compound & space group & experiment & functional & result \\
\hline
Fe1 Nb4 Ru3 Sb4 & P-43m & - & DFT-PBEsol & isotropic shear modulus μ (Hill approximation) 74.20 GPa; VRH-averaged elastic modulus E 196.4 GPa; maximum phonon frequency at Γ (simulation cell) 279.0 cm^-1; mixing energy relative to NbFeSb and NbRuSb in the F-43m structure 10.43 meV per atom; VRH Poisson's ratio 0.323; aggregate compressional wave velocity V$_P$ 5.601 km s⁻¹ \\
α-quartz SiO2 & P3121 & volume 12.55 Å³/atom (diffraction) & DFT-PBEsol & atomic volume 12.9 Å³/atom \\